Computed values

Within an optimally tuned hybrid (PBE-based), La₂CaS₄ [No. 122] is found to have a tuned short-range Hartree–Fock exchange fraction of 29.0 % and a spatial spread of the Wannier orbital on which the hybrid functional is tuned of 2.68 Å². Within r2SCAN+rVV10, GdRhTe [F-43m] is found to have a largest atom-resolved magnetic moment of 7.04 Bohr magnetons, a spontaneous magnetization of 1.18 T and an energy of the lowest non-ferromagnetic order relative to the ferromagnetic state of 3 meV per magnetic atom. Within r2SCAN, a (210)-oriented AlPdGd surface [No. 62] is found to have a surface energy per unit area of 1.24 J/m². Within r2SCAN, FeTe2 [Pa-3] is found to have a mass per unit volume of 6.97 g/cc, an E_compound − E_competing phases of 47 meV/atom, an E_coh of 3.11 eV atom⁻¹ and a density of states at the Fermi level of 0.46 per eV per atom. Experiment gives FeTe2 (Pnnm) a density of 8.094 g/cm³ (300 K) and a cohesive energy of 3.02 eV per atom (atomization enthalpy at 298 K, from formation enthalpy). KSbTeO₆ [No. 163] was studied in HSE06, where its calculated smallest valence-to-conduction band separation at the same k-point equals 4.85 eV, its calculated band gap with SOC equals 4.70 eV, its mass per unit volume equals 4.44 g/cc and its E_compound − E_competing phases equals -88 meV/atom. Dilute-limit Yb incorporation in Zr₂Hf₃N₄ [No. 12] was studied in r2SCAN, where its Yb solution energy E_sol equals -0.22 eV, its Yb solution enthalpy at saturation equals -0.04 eV and its Yb-induced volume change per dopant atom equals 3.4 Å3. a (0001)-oriented InGe₆Se₈ surface [No. 148] was studied in r2SCAN (remark: on (0001), O next to Ge, H to Se), where its Ea(H₂O* dissociation, r2SCAN) equals 0.97 eV and its r2SCAN activation energy for H₂O dissociation from the gas phase equals 0.71 eV. Within r2SCAN+rVV10, GaHf₂Sb₃ [No. 115] (wavelength: 633, thickness: 10) is found to have a b* value of -5, a C* of 6, a solar absorptance of a flat surface of 50 %, a visible light transmittance of a film 10 nm thick of 28 %, a width of the energy window where the principal components of Re ε differ in sign of 0.00 eV and an absolute reflectance anisotropy between polarizations at 633 nm of 4 points. Rb3TlO3 [P21/c] was studied in r2SCAN, where its mean atomic volume equals 22.9 Å^3/atom. The (331) surface of Eu2RuH6 [Fm-3m] was studied in r2SCAN, where its surface energy per unit area equals 0.75 J/m². MgCu₂GeTe₄ [No. 121] was studied in r2SCAN+rVV10, where its elongation of the equilibrium crystal habit equals 1, its particle flatness (Wulff model) equals 1.16, its area-weighted mean surface energy from the Wulff construction equals 0.525 J/m², its energy of formation of a 5 nm nanocrystal equals -0.195 eV atom⁻¹ and its sphericity of the Wulff shape equals 0.96. Au₂Pd₅Th [No. 139] was studied in r2SCAN, where its K0 equals 154 GPa. GaBiO₄ [No. 65] was studied in r2SCAN, with faces that a learned potential relaxed and DFT didn't, where its 5 nm particle formation energy from slabs optimized with a machine learning potential rather than DFT equals -1.267 eV atom⁻¹. Within HSEsol, Al₃₁TlGe₁₆Te₁₆ [No. 3] is found to have a calculated energy band gap of 1.53 eV. Within r2SCAN+rVV10, ordered Mg₀.₂₅Zn₀.₇₅Te [No. 215] is found to have a calculated energy band gap of 1.91 eV. Experimentally, Mg0.25Zn0.75Te (alloy, F-43m) has a band gap of 2.4 eV (UV-vis-NIR transmittance). Within r2SCAN+rVV10, the (100) surface of Cu2GeTeSe2 [Imm2] is found to have an IP of 5.06 eV. VY₆O₁₂ [No. 148] was studied in r2SCAN, where its E_form equals -3.49 eV atom⁻¹. Nb₂CaO₆ [No. 225] was studied in r2SCAN+rVV10, where its magnetic moment per atom equals 0.00 μB/atom. LiKSe [No. 129] was studied in r2SCAN, where its r2SCAN electronic dielectric constant equals 3.72. Within HSE06, W₂CuLaO₈ [No. 2] is found to have a mean atomic volume of 13.7 Å^3/atom. When it is measured, the volume is 13.50 Å³/atom (diffraction). The (110) surface of Ni20AlB14 [Fm-3m] (no spin) was studied in r2SCAN, where its surface energy per unit area equals 2.30 J/m². Within r2SCAN+rVV10, NaSbP₂O₈ [No. 148] is found to have a mean atomic volume of 12.0 Å^3/atom. Within r2SCAN, Al₂Pd₅Th [No. 139] is found to have a surface energy γ of the lowest-energy face in its most stable termination of 1.22 J/m² and a work function Φ for the most stable facet and termination of 3.54 eV. a (211)-oriented BeRh₂V surface [No. 225] was studied in r2SCAN, where its surface energy per unit area equals 2.29 J/m².